Simulation summary

crystal; space group; case; functional; theoretical lowest direct band-gap energy E_dir [eV]; expt.
LiCuHf2Se5; Cmcm; sheet, 2 layers; HSE; 1.087; -
BN; F-43m; (110) surface, 16.6 Å film; PBE0@PBE; 5.279; BN (hexagonal (layered), P63/mmc): smallest direct gap = 6.42 eV (film, 300 K, photocurrent excitation spectroscopy)
Cd5STe4; R3m, No. 160; (11-20) surface, slab thickness = 4.5 Å; GGA-PBEsol; 1.983; -
alpha-quartz GeO2; P3221, No. 154; (0001) surface, slab thickness = 7.6 Å; PBE+D3(BJ); 2.776; bulk GeO2 (hexagonal, quartz type, P3121): band gap = 6.6 eV
SrCdZnAs2; P3m1, No. 156; -; HSE06@PBE; 0.782; -
MoTe4Br; P-1, No. 2; 2D slab, layer count 1; GLLB-SC; 1.695; -
CuPt-type InGaP2; -; (11-20) surface, slab thickness = 4.0 Å; HSE06@PBE; 2.760; bulk InGaP2 (CuPt-ordered, R3m): band gap = 1.8 eV (298 K, approximate, spontaneously ordered sample)
zinc blende GaN; F-43m, No. 216; (110) surface, slab thickness = 9.5 Å; GLLB-SC; 3.281; bulk GaN (zincblende, F-43m): band gap = 3.3 eV (0 K, direct)